DFT results

When Ge2As2Te5 in P-3m1 is calculated with vdW-DF2 (remark: without LO-TO splitting), the highest phonon wavenumber at q = 0 (without LO–TO splitting) is 163 1/cm.
When Zr6PtCu in Pm-3 is calculated with r2SCAN+SOC, the average volume per atom is 20.1 Å^3/atom.
When TaPd2 in I4/mmm is calculated with optB88-vdW (remark: doubtful: it includes the strain energy of another functional's geometry), the heat of formation is -0.46 eV per atom.
When In2AgAsS2 in I-4m2, #119 (at 4 GPa) is calculated with LDA, the average volume per atom is 23.2 Å^3/atom.
We ran HSE06+D3(BJ) on ZrSn3S4Se4 in P3m1 (remark: doubtful) and found that its hole effective mass m_h* harmonically averaged over directions is 1.232 m_e.
When CuAuF6 in R-3, #148 is calculated with HISS, the calculated band gap E_g is 1.08 eV.
We ran vdW-DF on TaBiO5 in C2/c (on the lattice of VBiO5) and found that its calculated E_g^dir is 0.499 eV.
When AlGa2N3 in P3m1, #156 is calculated with BLYP, the calculated band gap E_g is 2.58 eV. As measured, AlGa2N3 (alloy, P63mc) has a band gap of 4.09 eV (film, photoluminescence peak).